Within r2SCAN, La2Zr2O7 (Fd-3m) is found to have a volume of 14.4 Å³/atom. When it is measured, the volume is 14.26 Å³/atom (diffraction).

La$_4$AsSe$_2$S (Fmmm) was studied in SevenNet-l3i5 (machine-learned potential), where its volume equals 27.9 Å³/atom.

Within EAM (force field), PtCo$_5$Al$_6$ (Cmmm) is found to have a volume of 13.2 Å³/atom.

Within PBEsol, BiMnF$_6$ (R$\bar{3}$) (remark: doubtful: it relaxed to a cell whose proportions differ from the given one's by over 8%) is found to have a volume of 17.3 Å³/atom.

Within optPBE-vdW, Na2PtS2 (Immm) is found to have a volume of 20.3 Å³/atom.

Within HISS, RuGe$_2$ (Cmce) is found to have a volume of 15.7 Å³/atom.

Cu$_2$HgSnS$_4$ (I$\bar{4}$2m) was studied in r2SCAN-L, where its volume equals 21.6 Å³/atom.

Fe7Pd (I4/mmm) was studied in r2SCAN, where its volume equals 12.3 Å³/atom.

LaPtGeN (P4/nmm) was studied in r2SCAN, where its volume equals 17.6 Å³/atom.

Within PET-OMat-S (machine-learned potential), FeAg$_8$ (I4/mmm) is found to have a volume of 17.3 Å³/atom.

Within rVV10, C$_{34}$H$_{28}$N$_4$ (C2/m) (under 1.5 GPa pressure) is found to have a volume of 8.8 Å³/atom. As measured, C34H28N4 (C2/m) at ambient pressure has a volume of 10.25 Å³/atom (296 K, diffraction).

Within HSE06, Zr$_2$N$_2$Te (Immm) ((001) in-plane biaxial strain of +3%) is found to have a volume of 20.1 Å³/atom.

Within PBEsol, BaSrAu2S2Cl2 (P4mm) is found to have a volume of 23.5 Å³/atom.

LiS$_2$ (Pa$\bar{3}$) was studied in WC, where its volume equals 17.8 Å³/atom.

Within r2SCAN, Nb$_5$Ga$_6$ (Cmmm) is found to have a volume of 16.4 Å³/atom.

Se (Cmme) (at 1.5 GPa) was studied in r2SCAN+rVV10, where its volume equals 27.2 Å³/atom. As measured, Se (P21/c) at ambient pressure has a volume of 28.47 Å³/atom (173 K, diffraction).

Within HISS, MnCoC2 (Amm2) (at 6 GPa) is found to have a volume of 8.3 Å³/atom.

MoGa (I4$_1$/amd) was studied in PBEsol, where its volume equals 15.1 Å³/atom.

AgNbWO$_6$ (P$\bar{4}$2$_1$m) was studied in r2SCAN, where its volume equals 12.9 Å³/atom.

Within MACE-MPA-0 (machine-learned potential), HfCoGe (Pnma) ((001) in-plane biaxial strain of -1.2%) is found to have a volume of 15.2 Å³/atom.

LiS (P6$_3$/mmc) ((0001) in-plane biaxial strain of +3%) was studied in PET-OMat-S (machine-learned potential), where its volume equals 17.3 Å³/atom.

Within r2SCAN, NaO2Cl (Cmcm) is found to have a volume of 14.8 Å³/atom.

Au4AgAl (C2/m) was studied in PBEsol, where its volume equals 16.5 Å³/atom.

CsCl-type AgLa (Pm-3m) was studied in PET-MAD-S 1.6 (machine-learned potential), where its volume equals 27.3 Å³/atom. Experiment gives AgLa (Pm-3m) a volume of 26.58 Å³/atom (diffraction).

Within LDA, RbAg$_3$F$_6$ (Cmmm) is found to have a volume of 15.8 Å³/atom.

Within HSE06, Mg$_3$Hg$_2$S$_4$Te (Imm2) is found to have a volume of 25.7 Å³/atom.

C4H4N8 (P21/c) (at 6 GPa) was studied in r2SCAN+D3(BJ), where its volume equals 8.2 Å³/atom. In the lab, C4H4N8 (P21/c) at ambient pressure shows a volume of 10.52 Å³/atom (293 K, diffraction).

Within LDA, H$_2$TeAsF$_5$ (P2$_1$) (remark: doubtful: the cells may differ in a second way, such as a distortion that only some of them made, so their differences needn't come from the stated change) is found to have a volume of 13.7 Å³/atom.

Fe$_3$In$_2$Si$_4$ (Cmcm) was studied in PET-OMat-S (machine-learned potential), where its volume equals 14.2 Å³/atom.

Hf$_2$Ti$_4$PtSb (Pm) was studied in PBEsol, where its volume equals 17.5 Å³/atom.

Within HSE06, CuMoO$_4$ (Cmcm) is found to have a volume of 13.1 Å³/atom. Experimentally, CuMoO4 (P-1) has a volume of 11.13 Å³/atom (diffraction).

NdRu2AsP (I4mm) was studied in r2SCAN, where its volume equals 17.6 Å³/atom.